Calculated properties

orthorhombic Co₂GeTe₅ in Pnnm
functional: r²SCAN+rVV10
volume: 24.2 Å³ per atom

tetragonal Y₅B in I4/m
functional: DFT-r2SCAN
density: 4.13 g/cm³
energy above competing phases: 155 meV/atom
cohesive energy: 4.47 eV/atom
states at Fermi level: 0.81 per eV per atom

LiFe4N4 in P-4
functional: r²SCAN+DMFT at 600 K with a fixed double counting, paramagnetic
paramagnet's gap by DMFT: 0.0 eV
largest instantaneous local moment along one axis by DMFT: 2.09 μB
paramagnet's largest lasting local moment along one axis by DMFT: 0.81 μB

rhombohedral Fe₅Co₂ in R3̄m
functional: DFT-r2SCAN
bulk modulus: 196 GPa

tetragonal LaTi₄Pd₂ in I4₁/amd
functional: DFT-r2SCAN
density: 6.56 g/cm³
energy above competing phases: 40 meV/atom
cohesive energy: 4.81 eV/atom
states at Fermi level: 1.08 per eV per atom

tetragonal Mn₂NiGa in P4/nmm
functional: DFT-r2SCAN
density: 7.64 g/cm³
energy above competing phases: -6 meV/atom
states at Fermi level: 0.41 per eV per atom

monoclinic Ca₂Y₂O₅ in C2/m
functional: DFT-r2SCAN
formation energy: -3.45 eV per atom

triclinic Lu₂HgSiO₆ in P1̄
functional: r²SCAN+rVV10
magnetic moment: 0.00 μB per atom

hexagonal La₃Cu₂In₃ in P6̄2m
functional: DFT-r2SCAN
magnetic moment: 0.00 μB per atom

hexagonal Ag₃AlP₂ in P6₃/mmc
functional: r²SCAN+rVV10
density: 6.34 g/cm³
energy above competing phases: 359 meV/atom
cohesive energy: 3.29 eV/atom
states at Fermi level: 0.33 per eV per atom

TiO2-II in Pbcn
functional: DFT-r2SCAN
density: 4.33 g/cm³
energy above competing phases: 8 meV/atom
cohesive energy: 6.77 eV/atom
experimental value: density = 4.37 g/cm³ (srilankite); TiO2 (phase not stated): cohesive energy = 1913 kJ/mol, or 6.609 eV per atom (enthalpy of atomisation at 298.15 K)

monoclinic Mo₂FeAl₈ in C2/m
functional: DFT-r2SCAN
magnetic moment: 0.00 μB per atom

cubic CaPd₃Ti₄O₁₂ in Im3̄, (301) facet
functional: DFT-r2SCAN
surface energy: 1.18 J/m²

trigonal GaHfSbO₆ in P321
functional: r²SCAN+rVV10
volume: 11.1 Å³ per atom

monoclinic TaRu in P2/m
functional: DFT-r2SCAN
density: 14.83 g/cm³
energy above competing phases: -33 meV/atom
cohesive energy: 7.55 eV/atom
states at Fermi level: 0.25 per eV per atom
experimental value: TaRu (L1_0, P4/mmm): density = 14.83 g/cm³

rhombohedral PrNi₃ in R3̄m
functional: DFT-r2SCAN
remark: 4f moments left out; the magnetic order is undecided
magnetic moment: 0.13 μB per atom
experimental value: saturation moment per atom = 0.393 μB (probably not fully saturated)

tetragonal CaZn₃Fe₈O₁₆ in I4̄2d
functional: r²SCAN+U
bulk modulus: 176 GPa

orthorhombic Sr₅Bi₆NiO₁₂Br₆ in Amm2
functional: r²SCAN+rVV10
shear modulus: 26 GPa
Young's modulus: 64 GPa

Cr3MnSi4 in R3
functional: DFT-r2SCAN
bulk modulus: 156 GPa

Sr2V5O9 in P4/mmm
functional: DFT-r2SCAN
remark: the magnetic order is undecided
largest atomic moment: 0.77 μB
magnetisation: 0.01 T
size of the spin polarisation at Fermi level: 29 %

Cr4Pd in I4/m, (130) surface
functional: r²SCAN+rVV10
work function: 4.02 eV

monoclinic Cu₄HfO₄ in P2/c
functional: DFT-r2SCAN
density: 7.24 g/cm³
energy above competing phases: 86 meV/atom
cohesive energy: 5.22 eV/atom

orthorhombic CdMn₃Ti₂O₈ in P222₁
functional: r²SCAN+U
density: 4.95 g/cm³
energy above competing phases: 26 meV/atom

orthorhombic SnO (tin(II) oxide) in Pmn2₁
functional: r²SCAN+rVV10
formation energy: -1.33 eV per atom
experimental value: SnO (P4/nmm): formation enthalpy = -285.8 kJ/mol (298 K, Barin thermochemical tables)

tetragonal Au₂MoO₆ in P4₂/mnm
functional: DFT-HSE06
calculated band gap: 1.34 eV

Si4C2ON2 in Pnma
functional: diffusion Monte Carlo on cohesion (with LDA's fixed nodes)
cohesive energy by diffusion Monte Carlo: 6.19 eV per atom

hexagonal HfCrAs in P6̄2m
functional: DFT-r2SCAN
magnetic moment: 0.83 μB per atom

monoclinic Cu₂CoSbO₅ in C2/m
functional: r²SCAN+U+rVV10
density: 5.97 g/cm³
energy above competing phases: 108 meV/atom

cubic InTi₂Se₄ in Fd3̄m, (111) facet
functional: DFT-r2SCAN
work function: 4.13 eV

berlinite (aluminium orthophosphate), (011̄2) facet
functional: DFT-r2SCAN
surface energy: 0.97 J/m²

monoclinic Sr₂NbMoO₆ in P2₁/c
functional: DFT-HSE06
calculated band gap: 1.23 eV

orthorhombic BaSnNbN₃ in Pna2₁
functional: DFT-r2SCAN
volume: 19.6 Å³ per atom